Compound  Space group  Case  experimental value  Method  Calculated direct band gap [eV]
AlB₂N₃  Cm, No. 8  biaxially strained by -2.4% in the (001) plane  -  HSE06@PBE  5.366
Hf₂SeSF₄  P4/mmm, No. 123  -  -  GGA-PBEsol  1.099
ordered Ga₀.₆₂₅Al₀.₃₇₅N  Cm, No. 8  +1.5% [001] uniaxial strain, lateral dimensions fixed  -  GGA-PBEsol  2.528
Ga2TeSe  -  sheet, +0.5% biaxial strain in its plane  -  LDA (VWN)  1.080
HgZn₂SeTe₂  P3m1, No. 156  biaxially strained by -2.4% in the (0001) plane  -  PBEsol0  0.557
rock-salt CaS  Fm-3m  -  smallest direct gap 5.34 eV  r2SCANh+D4+SOC  4.292
In2AlAs3  P3m1  -  -  HSE06@PBE  0.872
rhombohedral barium metatitanate  -  biaxially strained by +1.2% in the (0001) plane  unstrained BaTiO3 (tetragonal, P4mm): smallest direct gap 3.13 eV (single crystal, 298 K, from k^2 extrapolation, optical absorption edge)  GW (G₀W₀@LDA)  4.813